Within PBEsol, Al2PoTe2 (space group Imm2) is found to have a transverse speed of sound in a polycrystal of 1.720 km/s and an elastic Debye temperature of 178.9 K.
barium strontium zirconium oxide (BaSrZr2O6) (space group Pmm2, orthorhombic) was studied in PBEsol, where its energy of formation equals -3.39 eV/atom.
Within DD-PBE0, C2H5N3O3 (space group Cc) is found to have a calculated band gap of 6.53 eV.
Within HSE06, bcc La (at a pressure of 2 GPa) is found to have a calculated band gap of 0.00 eV. Experimentally, La (γ, Im-3m) at ambient pressure has a band gap of 0 eV (metallic, no gap).
Within PBEsol, HgAsP (space group P3m1) is found to have a lowest optical phonon at the zone centre (negative if imaginary) of 13.99 cm⁻¹.
Within AM05, Ir2Rh4Al3Sn3 intermetallic (space group Pmmm, orthorhombic) is found to have a density of states within about 0.4 eV of the Fermi level of 0.409 states/eV per atom.
Within r²SCAN+rVV10, 2H-WS2 is found to have a hole mass (harmonic mean over directions) of 0.699 m_e. In the lab, WS2 (single layer, P63/mmc) shows a hole mass of 0.4 m_e (monolayer, film, 110 K, ARPES).
BaCuZn2 intermetallic (space group R3m, rhombohedral) was studied in MS1, where its density of states within about 0.2 eV of the Fermi level equals 0.545 states/eV per atom, its mean Fermi velocity equals 5.668 10⁵ m/s and its energy relative to the Cmcm structure equals 4.75 meV/atom.
Within BEEF-vdW, TiSSe (space group Cm) (on the lattice of VSSe) is found to have a density of states within about 0.2 eV of the Fermi level of 0.296 states/eV per atom.
Within HSE06, MoIrNi (space group P21/m) is found to have a volume of 13.2 Å³/atom.
C10H2F4O2Se (space group P-1, triclinic) was studied in rVV10 (remark: doubtful), where its hole mass (harmonic mean over directions) equals 7.377 m_e.
Within r²SCAN, Ni3Ag2IrCu9 intermetallic (space group Cm, monoclinic) (remark: doubtful) is found to have a volume of 12.4 Å³/atom.